Computed values

formula  space group  case  functional  remark  result  lab value
V₃IrGaTe₈  R3m  -  TM  doubtful: it includes the strain energy of another functional's geometry  energy of formation -0.34 eV/atom  -
UV2  Fd-3m  +3% uniaxial strain along [001]  HISS  -  computed band gap 0.00 eV  -
TaRuN  P4/nmm  -  MACE-MPA-0 (machine-learned potential)  doubtful: it relaxed to a cell whose proportions differ from the given one's by over 8%  elastic constant C44 45.03 GPa; Poisson's ratio (Hill average) 0.360; longitudinal speed of sound in a polycrystal 5.214 km/s; transverse speed of sound in a polycrystal 2.436 km/s; elastic Debye temperature 353.4 K  -
C₄H₅N₃O₅  P1̄  -  rVV10  -  volume 9.5 Å³/atom  volume 9.84 Å³/atom (170 K, diffraction)
CuCdGe₂As₄  I4̄  (001) in-plane biaxial strain of +1.2%  HSE  doubtful: the average over energy may be far from the value at the Fermi level itself, and can even change the other way  density of states within about 0.2 eV of the Fermi level 0.419 states/eV per atom  -
KMg₄Sb₃  R3̄m  -  MS2  -  volume 30.4 Å³/atom  -
bismuth disulfide (BiS₂)  C2/m  at 1 GPa  GGA-PBEsol  -  volume 22.6 Å³/atom  -
BiAgSe2  P-421m  -  GGA-PBEsol  -  energy of formation -0.22 eV/atom  BiAgSe2 (P-3m1): formation enthalpy -94.1 kJ/mol (298 K, EMF)
HgZn₂Cd₂STe₄  P1  P1 chemical order, 67% hetero-pairs  Stillinger-Weber (force field)  -  volume 29.5 Å³/atom  -
Bi₂PS  R3̄m  -  SCAN  doubtful: it includes the strain energy of another functional's geometry  energy of formation 0.07 eV/atom  -
MnS6F2  C2/m  spins alternating (001) planes  r2SCAN+rVV10  -  volume 18.4 Å³/atom  -
BeMg₂SSe₂  Imm2  -  r²SCAN  -  lowest optical phonon at the zone centre (negative if imaginary) 67.72 cm⁻¹  -
Nb₃SnS₅Se₃  P3m1  -  GFN1-xTB (tight binding)  doubtful: it relaxed to a cell whose proportions differ from the given one's by over 8%  density of states within about 0.4 eV of the Fermi level 0.885 states/eV per atom  -
KMg4As3  P4/mmm  -  PET-OMat-S (machine-learned potential)  -  energy of formation -0.63 eV/atom  -
HfZrTiRuN₄  P2/m  -  GGA-PBEsol  -  density of states within about 0.2 eV of the Fermi level 0.669 states/eV per atom  -
Nb₈Fe  Fmmm  at 4 GPa  GGA-PBEsol  -  volume 16.3 Å³/atom  -